DFT results

* Ti3Co3Ge2Si in P-62m, substitutional As on the Ge site (AsGe), dopant: As, 16.7%: DFT-PBEsol a 6.071 angstrom, lattice parameter c 3.657 angstrom, average bond length at the dopant site (9 nearest neighbors) 2.506 angstrom, ΔV_atom/V_atom -0.128 %
* VNi2, (010) film, about 7 Å thick, with Mo for the outermost V: DFT-PBE mean density of states in a window of roughly ±0.2 eV centred on EF 1.370 states/eV per atom
* hexagonal close-packed Pb(0001) surface, 14.9 Å thin film: SCAN (remark: doubtful: it includes the strain energy of another functional's geometry) surface energy per unit area 0.36 J m⁻² [experiment: Pb (Fm-3m): mean surface energy 0.62 J/m² (high temperature, near melting point)]
* ordered In0.5Al0.5N in Cm, neutral N vacancy (VN) (site 1 of 6), vs. pure elements, 36 atoms/cell: DFT-PBEsol defect formation energy 2.17 eV
* Zn2HfO4 in Fd-3m: MACE-MPA-0 (machine-learned potential) volume 12.1 A^3/atom
* Tc, (0001)-oriented film, around 9 angstroms thick, outermost technetium swapped out for tungsten: DFT-PBE mean density of states in a window of roughly ±0.2 eV centred on EF 1.154 states/eV per atom
* In3GaSe3Te, sheet: DFT-PBEsol (remark: doubtful) E_vac − E_VBM 5.69 eV
* Hf3CN2 in P-3m1, substitutional B on the N site (BN), dopant: B, 25%: DFT-PBEsol a 3.232 angstrom, lattice parameter c 7.960 angstrom, average bond length at the dopant site (6 nearest neighbors) 2.343 angstrom, ΔV_atom/V_atom 3.129 %
* MnFeO2(001) surface in I4_1/amd, 8.9 Å thin film: DFT-PBE average nearest-neighbor distance 2.154 angstrom, film thickness t from the outermost nuclear positions 6.836 angstrom, closest atom–atom distance 2.118 angstrom
* TaVMoWO11 in R3m: DFT (LDA) (remark: doubtful: it includes the strain energy of another functional's geometry) mixing energy relative to TaVMo2O11 and TaVW2O11 in the R3m structure 0.419 meV atom⁻¹
* YCI, neutral Y vacancy (VY) in a sheet, calculated in a cell of 24 atoms: DFT (LDA) mean density of states in a window of roughly ±0.4 eV centred on EF 0.229 states/eV per atom
* B2 LuAu: DFT-PBE computed bandgap energy 0.00 eV [experiment: band gap 0 eV (CsCl type, a metal, no gap)]
* W2MoSiGe5 in C2: PET-MAD-S 1.6+D3(BJ) (machine-learned potential) volume 14.4 A^3/atom
* Ta2NbN3 in P-6, neutral N vacancy, 36-atom cell: DFT-PBEsol mean density of states in a window of roughly ±0.4 eV centred on EF 0.199 states/eV per atom
* In2AlSb3 in I-4m2, Cd substituting for Al, 1 in 5: AM05 (remark: doubtful: it includes the strain energy of another functional's geometry) ΔE_sub 0.34 eV
* Li4NH in I4_1/a: DFT-PBEsol relative permittivity εr (electronic contribution, averaged over directions) 5.352, long-wavelength refractive index n∞ averaged over polarisation directions 2.313
* Ba2HfZrO6 in P4/mmm, Sr substituting for Ba, 1 in 6: DFT-PBEsol ΔE_sub 0.29 eV
* TiRuSi, (001)-oriented film, thickness t ≈ 7 Å (ordered-cell indices): DFT-PBE mean density of states in a window of roughly ±0.2 eV centred on EF 1.064 states/eV per atom
* Ni2B in I4/mcm, (101) surface, 4.9 Å film: DFT-PBE work function φ 4.94 eV
* K2MgCl4 in I4/mmm, (100) surface, 9.8 Å film: DFT-PBEsol average nearest-neighbor distance 2.629 angstrom, film thickness t from the outermost nuclear positions 7.787 angstrom, closest atom–atom distance 2.422 angstrom
* HfZrTaSe6, substitutional Sb on the Se site (SbSe) (next to 2 Ta and 1 Zr) in a sheet, 1 of 18 replaced: DFT (r2SCAN) (remark: doubtful: it includes the strain energy of another functional's geometry) ΔE_sub 1.99 eV
* Bi2SSeTe in R3m: PBE+D3(BJ) volume 28.7 A^3/atom
* 4H-Ag: DFT-PBEsol volume 16.7 A^3/atom [experiment: volume 18.04 Å³/atom (diffraction)]
* Al4SiO8(001) surface in C2/m, 7.4 Å thin film: rigid-ion Morse (force field) surface energy per unit area 2.36 J m⁻²